Calculated properties

Task: estimate the r2SCAN+D3(BJ) result for hexagonal Ag₅Sn (space group P6̄2m, hexagonal) (-1% equibiaxial strain in (0001)).
Answer: atomic volume 18 A^3/atom

Q: What does HSE give for D022 niobium trialuminide (-1% uniaxial deformation along [100])?
A: The atomic volume is 16 A^3/atom.

Task: estimate the r²SCAN result for cubic ordered Hf₀.₇₅Ti₀.₂₅O₂ (space group P4̄3m, cubic).
Answer: atomic volume 11 A^3/atom

Task: estimate the SCAN result for cubic LiYPdSn (space group F4̄3m, cubic).
Answer: atomic volume 19 A^3/atom

Q: What does r2SCAN+D3(BJ)-ATM give for orthorhombic potassium metaniobate (KNbO₃) (space group Amm2, orthorhombic) (+0.8% equibiaxial strain in (010))?
A: The atomic volume is 13 A^3/atom.
When unstrained KNbO3 (Amm2) is measured, the volume is 12.94 Å³/atom (diffraction).

Task: estimate the MACE-MPA-0 (machine-learned potential) result for tetragonal AgSc₂AsSe₂ (space group I4̄m2, tetragonal).
Answer: atomic volume 29 A^3/atom

Task: estimate the PET-OMat-S (machine-learned potential) result for D022-Mn₃Ga (space group I4/mmm, tetragonal) (-2% uniaxial deformation along [001]).
Answer: atomic volume 12 A^3/atom

Task: estimate the r²SCAN result for monoclinic CsRbK₂O₄ (space group C2, monoclinic).
Answer: atomic volume 22 A^3/atom

Q: What does rSCAN give for K2BeGeTe4 (space group I-4)?
A: The atomic volume is 34 A^3/atom.

Task: estimate the r²SCAN result for orthorhombic distrontium copper trioxide (Sr₂CuO₃) (space group Immm, orthorhombic) (-1% uniaxial deformation along [001]).
Answer: atomic volume 14 A^3/atom
When unstrained Sr2CuO3 (Immm) is measured, the volume is 14.54 Å³/atom (diffraction).

Task: estimate the DFT-LDA result for monoclinic MgZn₃Hg₂S₅Se (space group Cm, monoclinic).
Answer: atomic volume 22 A^3/atom

Task: estimate the r2SCAN+rVV10 result for InAlSe2Te (space group Cm) (+1.6% biaxial strain in the (001) plane).
Answer: atomic volume 27 A^3/atom

Q: What does MACE-MPA-0+D3(BJ) (machine-learned potential) give for rhombohedral TlGaSSe (space group R3m, rhombohedral)?
A: The atomic volume is 26 A^3/atom.

Q: What does r2SCAN+rVV10 give for Al2GaP3Ge3S3 (space group P31m)?
A: The atomic volume is 22 A^3/atom.

Q: What does r²SCAN give for rhombohedral In₂GaAl₂N₅ (space group R3m, rhombohedral)?
A: The atomic volume is 13 A^3/atom.

Q: What does r²SCAN give for tetragonal ordered In₀.₄Al₀.₆As (space group I4̄m2, tetragonal)?
A: The atomic volume is 25 A^3/atom.

Q: What does r2SCAN+D3(BJ) give for hexagonal FrScSe₂ (space group P6₃/mmc, hexagonal)?
A: The atomic volume is 29 A^3/atom.

Q: What does HSE give for cubic Co₂FeAl (space group Fm3̄m, cubic)?
A: The atomic volume is 12 A^3/atom.

Q: What does HSE03 give for tetragonal Cu₃AsS₄?
A: The atomic volume is 18 A^3/atom.
As measured, Cu3AsS4 (Pmn21) has a volume of 18.27 Å³/atom (diffraction).

Task: estimate the GGA-PBEsol result for tetragonal Ni₅Au (space group P4/mmm, tetragonal).
Answer: atomic volume 12 A^3/atom

Task: estimate the HISS result for rhombohedral Cd₄SSe₂Te (space group R3m, rhombohedral) (-1% equibiaxial strain in (101̄0)).
Answer: atomic volume 29 A^3/atom

Q: What does GGA-PBEsol give for orthorhombic FeMn₃B₂ (space group Fmm2, orthorhombic)?
A: The atomic volume is 8 A^3/atom.

Task: estimate the rev-vdW-DF2 result for cubic TiNH (space group F4̄3m, cubic).
Answer: atomic volume 8 A^3/atom

Q: What does AM05 give for hexagonal CaSiTeO₆ (space group P6̄c2, hexagonal) (+1.5% uniaxial deformation along [0001])?
A: The atomic volume is 12 A^3/atom.